Lattice constant a, by material and method

Dy2Mn2O7 pyrochlore. Experiment gives 9.929 Å. Calculations give 10.03 Å with PBE+U.

trigonal SrGe2. Measurements give 4.104 Å (diffraction). Calculations give 4.124 Å with r2SCAN meta-GGA, 4.111 Å with DFT (PBEsol) and 4.108 Å with PBE0.

beta′-Mg9Si5. Experiment gives 7.15 Å (β′). Calculations give 7.142 Å with r2SCAN meta-GGA.

K2PtCl4 (P4/mmm). In the lab it is 6.99 Å (K2PtCl4 type). Calculations give 7.032 Å with r2SCAN meta-GGA, 7.09 Å with DFT (PBE) and 6.933 Å with DFT (PBEsol).

beta-InSe (P63/mmc). Experiment gives 4 Å (powder, X-ray diffraction) and 4.005 Å. Calculations give 4.027 Å with HSE06+D3, 4.016 Å with r2SCAN+rVV10 and 4.031 Å with PBE+D3(BJ).

AlB2-type HfB2. Measurements give 3.141 Å (hexagonal) and 3.142 Å (C32, Hf-rich). Calculations give 3.135 Å with HSE06 hybrid DFT, 3.146 Å with DFT (PBE) and 3.134 Å with r2SCAN meta-GGA.

trigonal GeSb4Te7. In the lab it is 4.21 Å (hexagonal) and 4.23 Å (trigonal layered 147 phase, single crystal, 300 K, powder XRD). Calculations give 4.378 Å with rVV10, 4.304 Å with rev-vdW-DF2 and 4.32 Å with DFT (PBE).

LuAg2 (I4/mmm). In the lab it is 3.628 Å (MoSi2 type). Calculations give 3.633 Å with r2SCAN meta-GGA, 3.602 Å with DFT (PBEsol) and 3.652 Å with PBE0.

Mg2PtSi (P63/mmc). Experiment gives 4.254 Å (ordered Na3As type). Calculations give 4.272 Å with DFT (PBEsol), 4.245 Å with DFT-LDA and 4.275 Å with r2SCAN meta-GGA.

Rb5Hg19 (I4/m). Measurements give 11.561 Å (defect BaAl4 type, tetragonal). Calculations give 11.83 Å with r2SCAN meta-GGA.

Zr2BS (P63/mmc). Experiment gives 3.5 Å (293 K, powder XRD). Calculations give 3.521 Å with r2SCAN meta-GGA.

spinel Ni3S4. Experiment gives 9.48 Å, 9.52 Å (spinel) and 9.489 Å (powder, X-ray diffractometer). Calculations give 9.221 Å with DFT-LDA, 9.614 Å with PBE0 and 9.458 Å with DFT (PBE).

wurtzite InN. Measurements give 3.533 Å, 3.548 Å (hexagonal), 3.545 Å (wurtzite, 298 K) and 3.538 Å (wurtzite, 295 K, synchrotron powder XRD). Calculations give 3.551 Å with r2SCAN meta-GGA, 3.503 Å with DFT-LDA and 3.538 Å with HSE06 hybrid DFT.

Sn2TiO4 (P42/mbc). In the lab it is 8.492 Å (X-ray diffraction). Calculations give 8.536 Å with r2SCAN meta-GGA, 8.474 Å with DFT (PBEsol) and 8.539 Å with HSE06 hybrid DFT.

defect chalcopyrite CdAl2Te4. Measurements give 6.011 Å (defect chalcopyrite, 298 K, structure assignment uncertain) and 6.01 Å (powder). Calculations give 6.244 Å with r2SCAN meta-GGA, 6.125 Å with DFT (PBEsol) and 6.067 Å with DFT-LDA.

Ca(OH)2 (P-3m1). In the lab it is 3.593 Å (portlandite (CdI2 type), 299 K, X-ray diffraction) and 3.589 Å (diffraction). Calculations give 3.559 Å with DFT (PBEsol), 3.584 Å with r2SCAN meta-GGA and 3.498 Å with DFT-LDA.